Simulation summary

At the r²SCAN level, a (21-30)-oriented surface of NiAs-type PtBi (#194) shows a surface energy per unit area of 0.71 J/m^2. According to r²SCAN, Sn4As3 (R-3m) has an average volume per atom of 25.4 Å³/atom. When it is measured, the volume is 24.76 Å³/atom (diffraction). At the r2SCAN+U level, Cu8 O23 Sr16 (#2) shows a magnetic moment of 0.00 μ_B/atom. According to r²SCAN, NiCd (Fd-3m) has a maximum local magnetic moment of 0.64 μ_B, a μ_0M_s of 0.18 T, an absolute spin polarisation at the Fermi level of 23 % and a magnetic energy difference ΔE = E_other − EFM (lowest-energy other order) of 14 meV per magnetic atom. According to r²SCAN, Al2 F12 Mg1 Si1 (#148) has a D_calc of 3.21 g/cc, a decomposition energy (negative if stable) of 92 meV atom⁻¹ and a cohesive energy of 5.16 eV atom⁻¹. At the Boltzmann equation in the hybrid HSE06 level, Cd1 Cu2 Se3 Si1 Te1 (#8) shows a ratio of coherences' conductivity κC to total lattice thermal conductivity at 300 K (Boltzmann equation, HSE06) of 3.42 %, a highest-to-lowest directional ratio of lattice thermal conductivity κl at 300 K obtained by solving the BTE with HSE06 of 1.14, a κL along the lowest-κ direction at 300 K (HSE06, BTE) of 2.87 W/mK, an average phonon linewidth as a percentage of frequency at 300 K from a BTE calculation at the HSE06 level of 3.46 % and a Tr(κph)/3 at 300 K at the HSE06 level of 3.13 W/mK. At the Boltzmann equation in r2SCAN level, monoclinic Dy2O3 shows a coherence fraction κC/(κP + κC) at 300 K from r2SCAN BTE calculations of 12.19 %, a ratio of maximum to minimum directional lattice thermal conductivity at 300 K from the Boltzmann transport equation with the r2SCAN functional of 1.37, a smallest principal value of the lattice thermal conductivity tensor at 300 K from the Boltzmann transport equation with r²SCAN of 3.39 W/mK, an average phonon broadening relative to mode frequency at 300 K from the BTE with the r2SCAN functional of 4.05 % and an isotropic average of the lattice thermal conductivity at 300 K at the r2SCAN level of 3.92 W/mK. According to HSEsol, pyrite-type MgTe2 (#205) has a calculated band-gap energy of 1.79 eV. According to r²SCAN, Ag5 Al2 Ge3 Ru6 Zn2 (#123) has an average volume per atom of 14.5 Å³/atom. At the HSE06 level, As1 I1 Zn2 (#59) shows a calculated smallest direct gap of 1.58 eV. According to DD-r2SCANH with spin-orbit coupling, B2 O6 Rb3 Sc1 (#227) has a calculated band-gap energy of 4.82 eV. At the r²SCAN level, zinc-blende LiF shows a high-frequency dielectric constant ε∞ (r2SCAN) of 1.84. Experiment gives LiF (Fm-3m) an electronic permittivity of 1.9 (table mostly at 300 K).